1. KAgMnCl6 (space group I-4): r2SCAN+U theoretical density 2.91 g cm⁻³, E_hull (compound itself excluded from the hull) 60 meV/atom, DOS at E_F 0.18 per eV per atom
2. LuIr2B2 (space group P6_222): DFT-r2SCAN theoretical density 13.55 g cm⁻³, E_hull (compound itself excluded from the hull) 27 meV/atom, cohesive energy of the solid 6.97 eV per atom, DOS at E_F 0.32 per eV per atom
3. SrLaNiFeO6 (space group R3): r2SCAN+U formation energy -2.36 eV per atom
4. Al3CrO6 (space group R3): DFT-PBE computed energy gap 2.54 eV
5. Sc4P3 (space group R-3m): r2SCAN+rVV10 computed energy gap 0.00 eV
6. rhodochrosite (MnCO3): DFT-PBE formation energy -1.41 eV per atom; vs lab value: formation enthalpy = -892 kJ/mol (calcite type, 298.15 K, third-law analysis of decomposition equilibria with measured entropy)
7. K2CrCl4 (space group P2_1/c): DFT-r2SCAN theoretical density 2.32 g cm⁻³, E_hull (compound itself excluded from the hull) 8 meV/atom, cohesive energy of the solid 3.38 eV per atom
8. Cs2AgMnF6 (space group I4/mmm): r2SCAN+U V/N 17.5 Å3/atom
9. KMnHS (space group Cc): r2SCAN+rVV10 V/N 20.1 Å3/atom
10. Na2CrO2 (space group P2_1/m): DFT-r2SCAN largest site-resolved magnetic moment 2.61 μ_B, saturation magnetic polarisation J_s 0.07 T, magnitude of the spin polarization at the Fermi level 52 %, energetic preference for ferromagnetism over the lowest-lying alternative ordering -33 meV per magnetic atom
11. BaZn2P2 (space group Pnma): DFT-HSE06 computed minimum direct band gap 0.94 eV
12. RaBaFe2O5 (space group C2): DFT-HSE06 computed energy gap 4.05 eV
13. W4NiB4H (space group Immm): DFT-r2SCAN V/N 9.5 Å3/atom
14. Sr2BeMnN4 (space group Cmc2_1): DFT-r2SCAN magnetic moment per atom 0.00 Bohr magnetons per atom
15. Ca2MnP2 (space group Ibam): DFT-PBE formation energy -0.96 eV per atom
16. CsAgSiCl6 (space group P2_1): DFT-r2SCAN magnetic moment per atom 0.00 Bohr magnetons per atom
17. K3Pb13 (space group Fm-3): DFT-r2SCAN magnetic moment per atom 0.00 Bohr magnetons per atom
18. LiLaB2O5 (space group C222_1): DFT-r2SCAN computed energy gap 5.42 eV
19. Hg3SeS2 (space group C2): r2SCAN+D4 magnetic moment per atom 0.00 Bohr magnetons per atom
20. Mg5Ir2Pt (space group R-3m): DFT-r2SCAN magnetic moment per atom 0.00 Bohr magnetons per atom
21. Si2As2H (space group Pbam): DFT-HSE06 computed energy gap 2.16 eV
22. NaMnF3 (space group Imma): DFT-r2SCAN V/N 12.9 Å3/atom; vs lab value: NaMnF3 (Pnma): volume = 12.76 Å³/atom (diffraction)
23. Cs2PdI4Br2 (space group I4/mmm): r2SCAN+rVV10 theoretical density 5.10 g cm⁻³, E_hull (compound itself excluded from the hull) 12 meV/atom, cohesive energy of the solid 2.66 eV per atom
24. KRuO3 (space group Pm-3m), double counting: following, kelvin: 600: PBEsol+DMFT at 600 K, paramagnetic E_g (DMFT, paramagnetic) 0.0 eV, DMFT quasiparticle mass enhancement m*/m_b 1.7, linear specific-heat coefficient γ (DMFT, per f.u.) 14.8 mJ/(mol K²), largest long-lived local moment along one axis in paramagnetic DMFT 0.8 μ_B, largest single-axis instantaneous local moment from dynamical mean-field theory 1.81 μ_B